DFT results

Compound & Space group & System & experiment & Functional & Remark & Result \\
\hline
V$_2$W$_2$Mo$_3$ & C2/m & biaxial ε$_∥$ = -0.75%, (001) plane & - & PET-OMAD-S (machine-learned potential) & - & cell volume per atom 14.7 Å3/atom \\
ordered In$_{2.5}$Al$_{0.5}$N$_2$P & R3 & - & - & revTPSS & doubtful: it includes the strain energy of another functional's geometry & formation energy from the elements 0.01 eV/atom \\
PtIr$_2$NiGe$_4$ & Pm & - & - & SOGGA11 & - & cell volume per atom 15.8 Å3/atom \\
CsK$_2$F$_3$ & P-3m1 & - & - & GW (G0W0@r2SCAN) & - & calculated minimum direct band gap 9.376 eV \\
CrPtF6 & P-31c & - & - & DFT-PBEsol & - & maximum spin magnetic moment on a single atom 2.461 μB \\
Mn5Co6Ga & Cmmm & - & - & DFT-PBEsol & without LO-TO splitting & ω$_{max}$(Γ) 315 1/cm \\
Sc$_2$NbAs$_3$ & I4/mmm & - & - & PET-OMat-S (machine-learned potential) & - & bulk elastic modulus 101 GPa \\
ordered BaI$_{1.5}$Br$_{0.5}$ & P-3m1 & - & - & DFT (LDA) & - & directionally averaged hole effective mass (harmonic mean) 0.613 m_e \\
La$_2$Rh$_2$PdGe$_3$ & Amm2 & - & - & PET-MAD-S 1.6 (machine-learned potential) & - & polycrystalline shear modulus in the Voigt-Reuss-Hill approximation 45.63 GPa; VRH-averaged elastic modulus E 118.9 GPa; Poisson's ratio ν$_H$ in the Hill approximation 0.303; longitudinal wave velocity of the polycrystalline aggregate 4.386 km s⁻¹; shear sound speed (polycrystalline) 2.333 km s⁻¹; θ$_D$ from elastic constants 285.9 K \\
Al$_2$SnS$_4$ & Cmcm & - & - & hybrid DFT (HSE06) & - & calculated minimum direct band gap 1.443 eV \\
TiTaNiGa$_5$ & P4/mmm & - & - & SevenNet-0 (machine-learned potential) & without LO-TO splitting & ω$_{max}$(Γ) 225 1/cm \\
InZnI$_3$ & C2/m & - & - & r2SCAN+rVV10 & - & median optical transition energy 5.433 eV \\
NiCuAl & Imma & - & - & MACE-MPA-0 (machine-learned potential) & - & cell volume per atom 12.8 Å3/atom \\
Hf$_4$MgN$_2$O & P-6m2 & - & - & MS0 & - & cell volume per atom 14.3 Å3/atom \\
InGaZnO$_4$ (indium gallium zinc oxide) & R3m & biaxial ε$_∥$ = +0.5%, (10-10) plane & unstrained InGaZnO4 (amorphous): electron mass = 0.34 m_e & mBJ & - & CBM effective mass 0.33 m_e \\
NiCo$_5$Ge$_3$ & P6$_3$/mcm & under an applied pressure of 2 GPa & - & DFT (LDA) & - & magnetic moment per atom 0.10 μB per atom \\
FeCoSe & P-3m1 & - & - & HSE06+D3(BJ) & doubtful: it includes the strain energy of another functional's geometry & formation energy from the elements -0.28 eV/atom \\
Ba$_2$NiP$_2$ & I4/mmm & under an applied pressure of 2 GPa & - & DFT (r2SCAN) & doubtful: the average over energy may be far from the value at the Fermi level itself, and can even change the other way & density of electronic states g(E) within roughly 0.2 eV on either side of the Fermi level 0.304 states/eV per atom \\
C$_6$H$_6$N$_2$O$_2$Se & P-1 & - & - & rVV10 & - & calculated minimum direct band gap 2.427 eV \\
YLuCu$_2$Te$_4$ & P2/m & - & - & MACE-MPA-0+D3(BJ) (machine-learned potential) & without LO-TO splitting & ω$_{max}$(Γ) 187 1/cm \\
W$_2$VS$_5$Te & P3m1 & - & - & r2SCAN+D3(BJ) & - & density of electronic states g(E) within roughly 0.2 eV on either side of the Fermi level 0.170 states/eV per atom; spin polarization near the Fermi level -60.54 %; maximum spin magnetic moment on a single atom 0.945 μB \\
Mo3Cr2 & P4/mmm & - & - & DFT (r2SCAN) & - & cell volume per atom 14.0 Å3/atom \\
CaIn$_2$S$_4$ (calcium indium sulfide) & R3m & - & CaIn2S4 (Fd-3m): volume = 22.33 Å³/atom (diffraction) & rev-vdW-DF2 & - & cell volume per atom 25.8 Å3/atom \\
CaSnC$_2$O$_6$ & R-3 & +3% (0001) biaxial strain, out-of-plane dimension fixed & - & GW (G0W0@HSE06) & - & calculated minimum direct band gap 6.154 eV \\
Ga$_6$BAs$_7$ & R3m & keeping the Al$_6$BAs$_7$ lattice & - & GW (G0W0@r2SCAN) & - & calculated electronic band gap 0.66 eV \\
YCl$_3$ (yttrium trichloride) & Pmmn & - & - & DFT (LDA) & - & absorption edge at α = 10 μm⁻¹ 4.086 eV; power reflection coefficient at 589 nm 10.80 %; n at 589 nm 1.979; extinction coefficient k at 589 nm 0.000; n at 193 nm 2.596; extinction coefficient k at 193 nm 0.731 \\
C$_7$H$_8$O$_2$Te & P-1 & uniaxially strained by +1.5% along [010] & - & HSEsol & - & calculated electronic band gap 2.96 eV \\
ordered TaCoGe$_{0.5}$Si$_{0.5}$ & Pmc2$_1$ & - & - & hybrid DFT (HSE06) & - & cell volume per atom 13.3 Å3/atom \\
ordered Sc$_2$Rh$_4$ZnAl$_{0.5}$Ga$_{0.5}$ & I4/mmm & - & - & PET-OMat-S (machine-learned potential) & - & polycrystalline shear modulus in the Voigt-Reuss-Hill approximation 69.20 GPa; VRH-averaged elastic modulus E 180.2 GPa; elastic stiffness coefficient c$_{11}$ 239.2 GPa; elastic stiffness coefficient c$_{12}$ 108.8 GPa; elastic stiffness coefficient c$_{13}$ 108.4 GPa; elastic stiffness coefficient c$_{33}$ 237.7 GPa \\
CdZn$_6$Se$_7$ & R3m & - & - & Stillinger-Weber (force field) & - & cell volume per atom 23.4 Å3/atom \\
SrMnIrAs$_2$ & F222 & uniaxial [001] strain of +1.6%, laterally clamped & - & optPBE-vdW & - & density of electronic states g(E) within roughly 0.4 eV on either side of the Fermi level 0.533 states/eV per atom; maximum spin magnetic moment on a single atom 2.738 μB; E$_{strain}$ 1.188 meV atom⁻¹; longitudinal stress in uniaxial tension (+) or compression (−) 1.318 GPa \\
Ag$_5$Cu$_4$ & I4/mmm & - & - & DFT (r2SCAN) & - & formation energy from the elements 0.04 eV/atom \\